Within r²SCANh, monoclinic Sr$_7$Mg$_{16}$PdP$_{16}$ (Cm) (nonmagnetic calculation) is found to have a calculated electronic band gap of 0.16 eV.
chalcostibite-type copper antimony diselenide was studied in r2SCAN, where its shear modulus G equals 23 GPa and its E equals 59 GPa. In the lab, it shows a Young's modulus of 53 GPa.